Calculated properties

At the SevenNet-0 (machine-learned potential) level, Zn2Mg3S4Se (R3m) shows an atomic volume of 22.6 A^3/atom.

According to DFT-PBEsol, Hf4Zr4Mo3WIr4 (P-43m) (-1.5% biaxial strain in the (001) plane) has an atomic volume of 17.0 A^3/atom.

According to PET-OMat-S (machine-learned potential), Fe$_{2}$Nb (Fd$\bar{3}$m) has an atomic volume of 13.2 A^3/atom.

According to DFT-HSE06, Ag2GeS3 (Cmc21) (+2.4% biaxial strain in the (100) plane) has an atomic volume of 23.1 A^3/atom. Experimentally, unstrained Ag2GeS3 (Cmc21) has a volume of 22.06 Å³/atom (diffraction).

At the DFT-r2SCAN level, TaW2 (Fd-3m) shows an atomic volume of 17.3 A^3/atom.

At the DFT-PBEsol level, AlGa$_{2}$B$_{2}$P$_{5}$ (R3m) (R3m chemical order, 14% hetero-pairs) shows an atomic volume of 16.6 A^3/atom.

According to DFT-r2SCAN, YKSe$_{2}$ (R$\bar{3}$m) has an atomic volume of 29.1 A^3/atom.

According to DFT-PBEsol, Sr2NiO2Cl2 (I4/mmm) (spins ferromagnetic) has an atomic volume of 17.0 A^3/atom.

At the BEEF-vdW level, Pd$_{3}$Rh$_{2}$ (R$\bar{3}$m) (under 4 GPa) shows an atomic volume of 14.8 A^3/atom.

According to DFT-r2SCAN, Au$_{4}$BaSb$_{2}$ (R$\bar{3}$m) has an atomic volume of 24.7 A^3/atom.

At the N12 level, UAsSe (P4/nmm) shows an atomic volume of 21.1 A^3/atom. In the lab, it shows a volume of 22.11 Å³/atom (diffraction).

According to vdW-DF2, Ge$_{2}$Mg$_{2}$STe$_{3}$ (P4/mmm) has an atomic volume of 27.9 A^3/atom.

At the rVV10 level, 1T-Gd$_{2}$CCl$_{2}$ (P$\bar{3}$m1) shows an atomic volume of 22.8 A^3/atom. Measurements on Gd2CCl2 (P-3m1) find a volume of 23.20 Å³/atom (diffraction).

At the DFT-PBEsol level, PdNiCo$_{10}$Mn$_{8}$ (I4/mmm) ((001)-plane biaxial strain: +1.2%) shows an atomic volume of 11.3 A^3/atom.

According to DFT-HSE06, CdAg$_{2}$GeSSe$_{3}$ (Amm2) has an atomic volume of 25.7 A^3/atom.

At the DFT-r2SCAN level, HfTi3Se8 (C2/m) (+1.5% biaxial strain in the (001) plane) shows an atomic volume of 23.2 A^3/atom.

At the DFT-PBEsol level, AuCaAs (P$\bar{6}$m2) shows an atomic volume of 22.2 A^3/atom.

At the DFT-PBEsol level, Sc3AlSe3S3 (R3) shows an atomic volume of 21.2 A^3/atom.

At the PET-MAD-S 1.6 (machine-learned potential) level, Ag4Cd2SnGeS8 (Pm) (at 4.5 GPa) shows an atomic volume of 22.0 A^3/atom.

According to WC, Mg4ZrAg5 (P4/mmm) has an atomic volume of 18.0 A^3/atom.

According to MACE-MPA-0 (machine-learned potential), CoW$_{5}$Ta$_{6}$ (Immm) has an atomic volume of 16.7 A^3/atom.

According to r²SCAN+rVV10, Ti$_{3}$SnSe$_{6}$Te$_{2}$ (P3m1) (under 4.5 GPa) has an atomic volume of 22.3 A^3/atom.

At the r²SCAN+D3(BJ) level, C4H11NO2S (Pmn21) (remark: doubtful: two programs disagree under rVV10) shows an atomic volume of 8.4 A^3/atom. In experiments on it, the volume is 8.89 Å³/atom (100 K, diffraction).

At the MS-B86bl level, Ta3Pd (Pm-3n) shows an atomic volume of 17.0 A^3/atom.

At the PET-MAD-S 1.6+D3(BJ) (machine-learned potential) level, Ta$_{2}$Se$_{5}$ (Pmmn) ((001)-plane biaxial strain: -1%) shows an atomic volume of 31.8 A^3/atom.

According to rev-vdW-DF2, Y4O4IBr3 (I4mm) has an atomic volume of 21.3 A^3/atom.

According to PBE+U, MnLi$_{5}$Na$_{3}$O$_{6}$ (Cmc2$_{1}$) has an atomic volume of 12.1 A^3/atom.

At the DFT-HSE06 level, Ca$_{3}$GeO$_{5}$ (P$\bar{4}$3m) shows an atomic volume of 14.4 A^3/atom.

According to PET-OMAD-S (machine-learned potential), Zn$_{3}$Mg$_{3}$S$_{5}$Se (P1) (uniaxial strain ε = +1.2% along [100]) has an atomic volume of 21.4 A^3/atom.

According to DFT-PBEsol, Y3C2 (R-3m) has an atomic volume of 20.6 A^3/atom.

According to DFT-PBEsol, In$_{4}$V (Im$\bar{3}$m) has an atomic volume of 24.4 A^3/atom.

According to DFT-r2SCAN, Ga$_{2}$ZnCuRh$_{4}$ (P4/mmm) has an atomic volume of 13.3 A^3/atom.